PBEsol predicts that the Mo-Pt compound MoPt3 (I4/mmm) has a phonon-limited basal-plane resistivity at 300 K of 11.59 uOhm cm, a c-axis resistivity due to electron-phonon scattering at 300 K of 21.53 uOhm cm, a total EPC strength λ of 0.324 and an electron mean free path (EMFP) at 300 K of 6.763 nm.
PBEsol gives VCoSi (F-43m) (+0.8% biaxial strain in the (001) plane) a volume per atom of 13.0 Å3/atom. Experiment gives unstrained VCoSi (Pnma) a volume of 12.23 Å³/atom (293 K, diffraction).
HISS gives ordered In0.4Ga0.4Al0.2Sb (Imm2) a calculated E_g of 0.99 eV.
WC predicts that rhombohedral NiF3 (R-3c) has a magnetization M of 0.25 μB per atom.
WC gives potassium gold fluoride (K2AuF) (R-3m) a calculated E_g of 1.53 eV.
DSH predicts that rubidium strontium cadmium oxide (Rb2SrCd2O4) (C2/m) (in the Rb2BaCd2O4 lattice) has a calculated minimum direct energy gap of 4.020 eV.
LDA gives Cd5MgS4Se2 (Pmm2) an effective mass of electrons of 0.11 mₑ.
LDA gives CdGaAsS (R3m) a second-order elastic constant C13 of 44.50 GPa, a second-order elastic constant C33 of 136.2 GPa, a second-order elastic constant C44 of 26.25 GPa, a Poisson's ratio (Voigt–Reuss–Hill average) of 0.311, a polycrystalline longitudinal elastic wave velocity v_l of 4.665 km s⁻¹ and a polycrystalline transverse sound velocity of 2.441 km s⁻¹.